Computed values

HfTi2N3 [C2/c, no. 15] | DFT (LDA) | calculated band gap: 0.00 eV
ScZrCu2Si4 [P4mm, no. 99] | PET-MAD-S 1.6 (machine-learned potential) | volume: 15.6 Å³ per atom
ScVSi4, (110) film, about 8 Å thick (on the ordered crystal's own axes), with La for the outermost Sc | DFT-PBEsol (remark: doubtful: the cells may differ in a second way, such as a distortion that only some of them made, so their differences needn't come from the stated change) | net moment: 0.12 μB per atom
Ta2NbSi6 [C222, no. 21], (001)-oriented surface, 13.1 Å film | DFT-r2SCAN | work function: 4.19 eV
NaTaN2 [R-3m, no. 166] | DFT-HSE06 | calculated widest gap near the Fermi level: 2.273 eV | calculated gap between filled and empty levels: 2.273 eV
ordered Mg0.5Zn0.5Cl2 [C2/m, no. 12], freestanding sheet, 1 layer | DFT (LDA) | ionization potential: 8.14 eV
1H-CaAlSi [P-6m2, no. 187], (11-20)-oriented surface, 10.5 Å film | DFT-PBEsol | work function: 4.12 eV
Zn3SeTe2 [Imm2, no. 44] | HSE06@PBE | calculated band gap: 1.99 eV
NbMo3S8 [Pmm2, no. 25], In substitutional on Mo (In_Mo) (site 1 of 3), 1 in 6 | revTPSS (remark: doubtful) | density of states within about 0.4 eV of the Fermi level: 0.486 states/eV per atom
2H-MoTe2, freestanding sheet, 3 layers | DFT (LDA) | calculated smallest direct gap: 1.022 eV [experiment: bulk MoTe2 (P63/mmc): smallest direct gap 1.03 eV (room-temperature photoluminescence)]
corundum-type In2O3 [R-3c, no. 167], (10-11)-oriented surface, 4.6 Å film | DFT-PBEsol (remark: doubtful: it includes the strain energy of another functional's geometry) | surface energy: 1.18 J/m²
ZrNb3C2N2 [P3m1, no. 156], neutral missing N atom (v_N) (next to 6 Nb), 32-atom cell, from the pure elements | DFT-PBEsol | defect formation energy: 2.25 eV
Li2TaNbO6 [R-3, no. 148], Mo substitutional on Ta (Mo_Ta), 1 in 4 | DFT-PBE | lattice constant a: 5.209 Å | lattice constant c: 13.80 Å | mean distance from the doped site to its 6 nearest neighbours: 1.959 Å | change in volume per atom: -0.374 %
CuPt-ordered GaAs0.5Sb0.5 [R3m, no. 160], neutral H interstitial defect (H_i), 28-atom cell | PBE+D3(BJ) | density of states within about 0.4 eV of the Fermi level: 0.114 states/eV per atom
beta-Si3N4 | HSE06@PBE | calculated band gap: 5.75 eV [experiment: Si3N4 (Fd-3m): band gap 5.05 eV]
Ru3Co [C2/m], (001) surface, 9.1 Å film | DFT-PBEsol | surface energy: 3.31 J/m²
rock salt TiC, neutral missing Ti atom (v_Ti), 32-atom cell | PW91 | density of states within about 0.4 eV of the Fermi level: 0.247 states/eV per atom
GaAl2InO6 [Cm, no. 8] | DFT-PBE | mean distance from Al to its 4 nearest neighbours: 1.920 Å | mean distance from In to its 4 nearest neighbours: 2.019 Å
YPb2TaO6 [Amm2, no. 38], neutral Pb interstitial (Pb_i), 30-atom cell | r2SCAN+rVV10 | calculated gap between filled and empty levels: 0.000 eV
TaAl [P-6m2, no. 187], (11-20)-oriented surface, 5.9 Å film | WC | work function: 4.04 eV
MnP-type NiGe, (010)-oriented surface, 5.2 Å film | PET-OMat-S (machine-learned potential) | surface energy: 1.33 J/m²
CoIr [P4/mmm] | DFT (LDA) | density of states within about 0.4 eV of the Fermi level: 1.377 states/eV per atom | spin polarisation near the Fermi level: -1.87 % | largest spin moment on one atom: 0.586 μB | shear modulus (Hill average): 199.1 GPa | Young's modulus (Hill average): 502.1 GPa | Poisson's ratio (Hill average): 0.261
cubic CdTe [F-43m, no. 216], (110)-oriented surface, 9.1 Å film | DFT (LDA) | ionization potential: 5.41 eV [experiment: ionisation energy 5.8 eV ((110) face)]
Si7P [R-3m, no. 166], far pair | rSCAN (remark: doubtful: it includes the strain energy of another functional's geometry) | interaction energy of the pair (negative for attraction): 0.030 eV